The (221) surface plane of A15 niobium-three-tin (Pm-3n) was studied in r2SCAN, where its surface energy γ equals 2.08 J/m^2. LaMg2Ni9 (R-3m) was studied in r2SCAN, where its √⟨v_F²⟩ equals 2.67 10⁵ m/s, its ω_p,a equals 3.20 eV, its plasma frequency along the b axis equals 3.20 eV and its ω_p (E ∥ c) equals 2.74 eV. As measured, the (0001) surface of NiTe2 (P-3m1) has a work function of 4.5 eV (single crystal, (0001) face, 300 K, low-energy cutoff in two-photon photoemission). The (0001) surface of 1T-NiTe2 (P-3m1) (no spin) was studied in optB86b-vdW, where its workfunction equals 4.77 eV. Ca3PI3 (I4_132) was studied in r2SCAN, where its formation enthalpy equals -1.76 eV atom⁻¹. SiAsS (P-1) was studied in r2SCAN+rVV10, where its ρ equals 3.22 g/cm^3, its energy relative to competing phases equals 67 meV per atom and its cohesive energy equals 4.00 eV atom⁻¹. When As2Se3 (phase not stated) is measured, the electronic permittivity is 8.8 (along c, 300 K). alpha-diarsenic triselenide was studied in r2SCAN, where its r2SCAN high-frequency relative permittivity equals 9.02. Within r2SCAN+U, Fe3O2(O2)3 (R-3m) is found to have a maximum on-site magnetic moment of 3.86 Bohr magnetons, a spontaneous magnetization of 0.00 T, an absolute spin polarisation at the Fermi level of 0.00 % and a magnetic energy difference ΔE = E_other − E_FM (lowest-energy other order) of -168 meV per magnetic atom. Y5Te7 (C2/m) was studied in r2SCAN, where its formation enthalpy equals -1.68 eV atom⁻¹. Rb3InAs2 (Ibam) was studied in r2SCAN+rVV10, where its mean atomic volume equals 36.0 Å³/atom. Within r2SCAN+rVV10, Al in an interstitial position in HgCd4Te5 (R3m) (remark: may include the filling of a band, for that concentration alone, with the framework broken) is found to have a binding energy of a single interstitial Al atom of -1.26 eV. Within r2SCAN+rVV10, Cs2GeSe4 (C2/m) is found to have an incompressibility of 16 GPa. H in an interstitial position in Ag3PSe4 (Pmn2_1) was studied in the study of a defect in DD-RSH-CAM (with r2SCAN's lattice and size correction), where its DD-RSH-CAM donor ionization energy equals 0.83 eV, its DD-RSH-CAM acceptor transition level of the defect relative to the valence band maximum equals 1.12 eV, its min(E_T − E_V, E_C − E_T) for the deepest defect level in DD-RSH-CAM equals 0.83 eV and its formation energy of interstitial H⁺ with the Fermi level at the valence band maximum (DD-RSH-CAM, H2 gas reference) equals 0.55 eV. Within r2SCAN+rVV10, the (101) surface plane of AgMg2GaSe4 (I-42m) is found to have a surface energy γ of 0.63 J/m^2. Within r2SCAN+rVV10, USbSe4 (P2_1/m) is found to have a mean atomic volume of 26.3 Å³/atom. In the lab, V2O5 (Pmmn) shows a formation enthalpy of -1600 kJ/mol, or -2.3 eV/atom (298 K). divanadium pentoxide (C2/m) was studied in r2SCAN+rVV10, where its formation enthalpy equals -2.49 eV atom⁻¹. TaBeB (P-6m2) was studied in r2SCAN, where its magnetic moment equals 0.00 μB/atom. chalcopyrite BeSnAs2 was studied in DD-r2SCANH with spin-orbit coupling, where its DD-r²SCANH direct–fundamental gap difference E_g,dir − E_g equals 0.20 eV. A neutral Cu vacancy defect in Sm2Pd5Cu5 (Pmmm) (Cu-rich) was studied in r2SCAN, where its defect formation energy equals 1.36 eV. A Hf atom occupying a Lu lattice site in Lu3TaO7 (C222_1) was studied in the study of a defect in HSE06 (with r2SCAN's lattice and size correction), where its HSE06 donor charge transition level below the conduction band minimum equals 1.21 eV, its defect acceptor ionization energy E_A − E_V calculated with HSE06 equals 3.91 eV and its deepest defect level from the nearest band edge (HSE06) equals 1.21 eV. Within r2SCAN, Co8Al16B (R3m) (spin-unpolarized) is found to have a calculated electronic band gap of 0.00 eV. The (100) surface plane of Zn2MnTa2O8 (C2/c) was studied in the study of adsorption in HSE06+D4 (starting from r2SCAN's structures), where its ΔE_ads(CO) at the HSE06-D4 level equals -0.35 eV. Within HSE06, ScSnH (Cmcm) is found to have a calculated electronic band gap of 0.00 eV. Within r2SCAN, Rb2BaNb2O7 (C2/m) is found to have a calculated electronic band gap of 2.17 eV. Within r2SCAN, La17Sc6RuO36 (P1) is found to have a mean atomic volume of 16.4 Å³/atom.